First-principles data

[DFT (LDA)] MgCo6P4 in #187, -1% uniaxial strain along [0001]: DOS within ~0.4 eV of EF = 0.583 states/eV per atom
[DFT-PBEsol] TaPbSe2 in #187, -2% uniaxial strain along [11-20] (remark: doubtful): strain energy = 3.448 meV/atom
[DFT-HSE06] Zn3SeTe2 in P3m1: calculated bandgap energy = 1.50 eV
[HSE06@PBE] AgLiNb2O6 in #146, on the lattice of NaLiNb2O6: calculated bandgap energy = 4.27 eV
[DFT-PBEsol] CrTiCO in Cm, on the lattice of CrTiCN: nearest-neighbor distance averaged over all atoms = 2.007 Å, average nearest-neighbor distance at the 6-coordinate O site = 2.163 Å
[DFT-PBE] ScLuAl2O6 in #164: calculated lowest direct band-gap energy E_dir = 4.032 eV
[AM05] gamma-TiCu in P4/nmm, +1.6% uniaxial strain along [100], other dimensions held: DOS within ~0.2 eV of EF = 0.636 states/eV per atom, mean Fermi speed = 3.701 10⁵ m/s
[DFT-PBE] TaRuO4 in #65: DOS within ~0.2 eV of EF = 0.550 states/eV per atom, spin polarization P close to the Fermi level = -49.50 %, largest local spin magnetic moment μ_spin = 0.771 μ_B
[DFT-PBEsol] CoCr2O4 in Fd-3m (remark: doubtful: a missing or small moment may come from starting with too little spin, or none): DOS within ~0.4 eV of EF = 1.108 states/eV per atom
[DFT (LDA)] ZnSc2O4 spinel: min. optical phonon freq. at Γ (imag. as negative) = 109.8 1/cm, relative permittivity εr (electronic contribution, averaged over directions) = 4.566, orientationally averaged refractive index in the long-wavelength limit = 2.137, extraordinary minus ordinary refractive index = 0.000
[DFT-PBEsol] CdZnSnO4 in Pmc21: atomic volume = 11.9 Å³/atom
[PET-OMAD-S (machine-learned potential)] TeSe3 in #123, -0.8% uniaxial strain along [001] (remark: without LO-TO splitting): ω_max(Γ) = 145 1/cm
[PET-OMat-S+D3(BJ) (machine-learned potential)] CuPt-ordered InGaP2 in #160, -3.6% biaxial strain in the (10-10) plane (remark: without LO-TO splitting): ω_max(Γ) = 382 1/cm; vs expt.: unstrained InGaP2 (alloy, F-43m): highest zone-centre phonon = 372 cm⁻¹ (infrared transmission)
[EAM (force field)] WMo in Cmmm, -1.5% biaxial strain in the (001) plane: atomic volume = 15.6 Å³/atom
[PET-OMat-S (machine-learned potential)] HfTiOs2As2 in #38: formation energy = -0.51 eV atom⁻¹
[DFT (LDA)] cubic ReO3, started as Pm-3m (remark: doubtful): DOS within ~0.4 eV of EF = 0.215 states/eV per atom
[DFT-PBEsol] Ta3NbCN3 in #8, at 3 GPa: DOS within ~0.2 eV of EF = 0.306 states/eV per atom
[rVV10] GeBi2SeTe3, free-standing 2D crystal (remark: doubtful): E_vac − E_CBM = 4.26 eV
[rev-vdW-DF2] NbReS2Se2 in #156: atomic volume = 19.7 Å³/atom
[DFT-PBE] mitrofanovite Pt3Te4 (remark: doubtful: it includes the strain energy of another functional's geometry): formation energy = -0.30 eV atom⁻¹
[DFT-PBE] SiC7 in #215: mass density = 3.368 g cm⁻³, nearest-neighbor distance averaged over all atoms = 1.634 Å, cell parameter a = 3.810 Å, average nearest-neighbor distance at the 4-coordinate C site = 1.636 Å
[DFT-PBEsol] WSe2, free-standing 2D crystal: valence band maximum below the vacuum level = 5.19 eV
[rSCAN] calcite-type FeBO3, spins alternating (0001) planes: largest local spin magnetic moment μ_spin = 4.104 μ_B; vs expt.: FeBO3 (R-3c): ordered moment = 4.7 μB (for Fe, 77 K)
[optB86b-vdW] Pb2CGe in #156: formation energy = 0.97 eV atom⁻¹
[PET-MAD-S 1.6 (machine-learned potential)] Al5GaP6 in P31m, +1.6% biaxial strain in the (0001) plane (remark: without LO-TO splitting): ω_max(Γ) = 420 1/cm
[PBE0@PBE] RbBiO2 in #166: calculated bandgap energy = 2.45 eV
[DFT-PBE] Pd6GeSi2 in #174, -1.5% biaxial strain in the (0001) plane: cell parameter a = 6.524 Å, c lattice constant = 3.583 Å, mass density = 9.646 g cm⁻³, nearest-neighbor distance averaged over all atoms = 2.495 Å, minimum first-shell coordination distance d_min of Pd = 2.442 Å, first-shell Pd bond distance (max.) = 2.957 Å
[DFT-PBEsol] In3GaO6 in R3, -1.2% biaxial strain in the (11-20) plane: strain energy = 2.805 meV/atom, mean in-plane normal stress in the tension-positive convention = -3.219 GPa
[SevenNet-l3i5 (machine-learned potential)] Mg2Ge3O8 in #186: shear modulus (VRH average) = 69.00 GPa, Young's modulus (Voigt–Reuss–Hill average) = 178.8 GPa, elastic constant C11 = 301.9 GPa, elastic constant C12 = 123.1 GPa, elastic constant C13 = 80.19 GPa, elastic constant C33 = 191.8 GPa
[GLLB-SC] Ba2SrSi6N2O12 in #143, at 12 GPa: effective mass of electrons = 0.54 mₑ
[DFT-PBEsol] InAl2N2As in Imm2: atomic volume = 15.2 Å³/atom
[DFT-PBE] Tm2FeC4 in Ibam: formation energy = -0.32 eV atom⁻¹